DFT results

r2SCAN meta-GGA run on RuMo [Pm-3m] finished: electronic density of states near the Fermi level (within about 0.2 eV) = 1.189 states/eV per atom, avg. Fermi velocity v_F = 4.755 10⁵ m/s, spin polarization P close to the Fermi level = 27.82 %, maximum spin magnetic moment on a single atom = 0.661 μB
HSEsol run on β-Ge3N4 [P63/m] finished: theoretical E_g^dir = 3.639 eV
rSCAN run on O3-NaCrO2 [R-3m] (remark: not the ground state) finished: theoretical energy band gap = 2.41 eV
GGA-PBEsol run on GeSiCSn [Cm], +0.75% biaxial strain in the (001) plane finished: atomic volume = 18.1 Å³/atom
PET-OMat-S (machine-learned potential) run on Ru3NiSi8 [Cmmm] (remark: without LO-TO splitting) finished: highest-frequency Γ mode without LO–TO splitting = 355 cm-1
GLLB-SC run on half-Heusler HfPtGe finished: electron band mass = 0.81 m_e
MACE-MPA-0 (machine-learned potential) run on KBiHf2Se6 [P4/mmm] (remark: without LO-TO splitting) finished: highest-frequency Γ mode without LO–TO splitting = 238 cm-1
PBE+D3(BJ) run on In2Ga2Se3Te [P3m1] finished: wavenumber of the lowest-lying optical phonon at the Brillouin zone centre (negative if imaginary) = 19.27 cm-1
rev-vdW-DF2 run on Ge2InGaTe5 [P3m1], +1.5% biaxial strain in the (0001) plane finished: out-of-plane strain ε_⊥ for the (0001) orientation = -1.825 %
HSE06@PBE run on ZrO2 [P42/nmc], -2% biaxial strain in the (110) plane finished: theoretical energy band gap = 5.94 eV [measured: unstrained ZrO2 (tetragonal, P42/nmc): band gap = 5.8 eV]
r2SCAN meta-GGA run on Cd2STe [P3m1] finished: C33 = 80.19 GPa, C44 = 12.51 GPa, ν_VRH = 0.358, polycrystalline longitudinal sound velocity = 3.575 km s⁻¹, transverse wave speed c_T in a polycrystalline solid = 1.682 km s⁻¹, θ_D^el = 181.0 K
GGA-PBE run on K4NiAs2 [Cmcm] finished: maximum spin magnetic moment on a single atom = 0.890 μB
r2SCAN meta-GGA run on BaCaNb2O6 [P4/mmm], on the lattice of SrCaNb2O6 finished: electronic density of states near the Fermi level (within about 0.2 eV) = 0.229 states/eV per atom
vdW-DF2 run on MoCrO3S3 [Pm], at 4.5 GPa finished: atomic volume = 19.1 Å³/atom
GGA-PBE run on Mn3Co20B6 [Fm-3m] finished: magnetic moment per atom = 1.01 μB/atom [measured: Mn3Co20B6 (alloy, Fm-3m): saturation moment per atom = 0.6931 μB (6 K, SQUID magnetometry)]
r2SCAN meta-GGA run on SnSSe, free-standing 2D crystal, +1.5% uniaxial strain in its plane, at right angles to a shortest lattice vector, other dimensions held finished: theoretical energy band gap = 1.23 eV
HSE06@PBE run on GeSbSe [Pnna] finished: theoretical energy band gap = 1.33 eV
GGA-PBE run on LaLuO3 [P3m1], +2.25% shear strain between [0001] and [1-100] (remark: without LO-TO splitting) finished: highest-frequency Γ mode without LO–TO splitting = 512 cm-1
LAK run on scotlandite (PbSO3), +2.25% biaxial strain in the (010) plane, other dimensions held finished: electron band mass = 0.65 m_e
PBE+D3(BJ) run on W2MoReS8 [P3m1], at 4 GPa finished: atomic volume = 16.2 Å³/atom
GFN1-xTB (tight binding) run on Al2PAs [P3m1], on the lattice of Ga2PAs finished: C44 = 25.09 GPa, ν_VRH = 0.231, polycrystalline longitudinal sound velocity = 5.468 km s⁻¹, transverse wave speed c_T in a polycrystalline solid = 3.235 km s⁻¹, θ_D^el = 374.2 K
GGA-PBE run on ScInN2 [R-3m] finished: wavenumber of the lowest-lying optical phonon at the Brillouin zone centre (negative if imaginary) = 129.2 cm-1
SCAN run on MnSe [I-4m2] finished: maximum spin magnetic moment on a single atom = 4.326 μB
GGA-PBEsol run on ScAlGaN3 [P3m1] finished: bulk modulus = 231 GPa
PBE+D3(BJ) run on tetragonal BiOCl, -2% uniaxial strain along [001] finished: total energy per atom referenced to zero strain = 1.241 meV atom⁻¹, uniaxial stress (+ tensile, − compressive) = -0.921 GPa
MACE-MPA-0 (machine-learned potential) run on HfW2TiO8 [Pm], at 8 GPa (remark: doubtful: it relaxed to a cell whose proportions differ from the given one's by over 8%) finished: atomic volume = 11.6 Å³/atom
HSE06@PBE run on RbAlO2 [Fd-3m], +1.6% biaxial strain in the (111) plane, other dimensions held finished: theoretical E_g^dir = 4.872 eV
GGA-PBE run on MnNbAs2 [P-3m1], -2% biaxial strain in the (0001) plane (remark: doubtful: it relaxed to a cell whose proportions differ from the given one's by over 8%) finished: atomic volume = 17.2 Å³/atom
GGA-PBEsol run on Ba2TiMoO6 [Fm-3m], on the lattice of Pb2TiMoO6 finished: electronic density of states near the Fermi level (within about 0.2 eV) = 0.327 states/eV per atom
GGA-PBE run on NaYF4 [R-3m], at 7.5 GPa finished: theoretical energy band gap = 7.10 eV
GGA-PBEsol run on MnCoPtNi [Pmmm], +3% biaxial strain in the (001) plane finished: d_max from Pt to its first coordination shell = 2.621 Å
GGA-PBEsol run on FeNiTe2 [P-3m1], -1.2% biaxial strain in the (11-20) plane finished: electronic density of states near the Fermi level (within about 0.2 eV) = 0.931 states/eV per atom, avg. Fermi velocity v_F = 3.085 10⁵ m/s, total energy per atom referenced to zero strain = 3.401 meV atom⁻¹, ⟨σ_∥⟩ (tension positive) = -2.641 GPa